Task: estimate the rev-vdW-DF2 result for orthorhombic NbMoS4 [No. 51].
Answer: energy of formation -1.1 eV/atom

Q: What does revTPSS give for orthorhombic W2S3O3 [No. 69] (remark: doubtful: it includes the strain energy of another functional's geometry)?
A: The energy of formation is -0.9 eV/atom.

Task: estimate the r2SCAN result for trigonal CdZn5S3Se3 [No. 156].
Answer: energy of formation -0.9 eV/atom

Task: estimate the MACE-MPA-0 (machine-learned potential) result for rhombohedral Sr2LaRuO6 [No. 148].
Answer: energy of formation -2.5 eV/atom

Task: estimate the r2SCAN result for PbGe2C [P-6m2] (remark: doubtful: it includes the strain energy of another functional's geometry).
Answer: energy of formation 0.6 eV/atom

Q: What does revPBE give for Ge5Si7 [R3] (remark: doubtful: it includes the strain energy of another functional's geometry)?
A: The energy of formation is 0.1 eV/atom.

Task: estimate the r2SCAN result for cubic AgCuNiSn [No. 216].
Answer: energy of formation 0.1 eV/atom

Task: estimate the r2SCAN+rVV10 result for K2PbP3 [R-3m] (remark: doubtful: it includes the strain energy of another functional's geometry).
Answer: energy of formation 0.0 eV/atom

Task: estimate the PET-OMAD-S+D3(BJ) (machine-learned potential) result for a two-dimensional (2D) nanosheet of monoclinic SnGeBi4Te8 [No. 8] (1-layer slab).
Answer: energy of formation -0.1 eV/atom

Task: estimate the SevenNet-l3i5 (machine-learned potential) result for rhombohedral ZnAl [No. 166] (remark: doubtful: it relaxed to a cell whose proportions differ from the given one's by over 8%).
Answer: energy of formation 0.0 eV/atom

Q: What does PBEsol give for monoclinic AlIn3P2Sb2 [No. 8] (remark: doubtful: it includes the strain energy of another functional's geometry)?
A: The energy of formation is -0.2 eV/atom.

Task: estimate the PBEsol+D3 result for monoclinic Bi4Sb4Se6TeS5 [No. 6] (remark: doubtful: it includes the strain energy of another functional's geometry).
Answer: energy of formation -0.3 eV/atom

Q: What does MACE-MPA-0 (machine-learned potential) give for rhombohedral GaSc3O6 [No. 146]?
A: The energy of formation is -3.2 eV/atom.

Q: What does LDA give for orthorhombic TiNiSi2 [No. 31]?
A: The energy of formation is -0.6 eV/atom.

As measured, ZrN (Fm-3m) has a formation enthalpy of -372 kJ/mol, or -1.928 eV/atom (298 K).
Task: estimate the PBE result for hexagonal ZrN [No. 194].
Answer: energy of formation -1.9 eV/atom

Q: What does PET-OMat-S (machine-learned potential) give for tetragonal CoNiFe14N4 [No. 139]?
A: The energy of formation is -0.1 eV/atom.

Q: What does AM05 give for a two-dimensional (2D) nanosheet of Zn4PbGe3O8?
A: The energy of formation is -1.0 eV/atom.

Q: What does PBE give for Ga3B2As4Sb [R3m]?
A: The energy of formation is 0.1 eV/atom.

Q: What does RPBE give for monoclinic LaScO3 [No. 11] (remark: doubtful: it includes the strain energy of another functional's geometry)?
A: The energy of formation is -3.4 eV/atom.

Q: What does PBE give for monoclinic La3Y3Ta2O14 [No. 6] (remark: doubtful: it includes the strain energy of another functional's geometry)?
A: The energy of formation is -3.4 eV/atom.

Q: What does BLYP give for hexagonal ordered NiSe0.5S0.5 [No. 187] (remark: doubtful: it includes the strain energy of another functional's geometry)?
A: The energy of formation is -0.1 eV/atom.

Q: What does WC give for Mg2CdZnS4 [Pm] (remark: doubtful: it includes the strain energy of another functional's geometry)?
A: The energy of formation is -1.1 eV/atom.

Task: estimate the SCAN result for trigonal Hg3S2Te [No. 156] (remark: doubtful: it includes the strain energy of another functional's geometry).
Answer: energy of formation -0.1 eV/atom

Task: estimate the PBE+D3(BJ) result for Ce2O2Te [I4/mmm].
Answer: energy of formation -2.9 eV/atom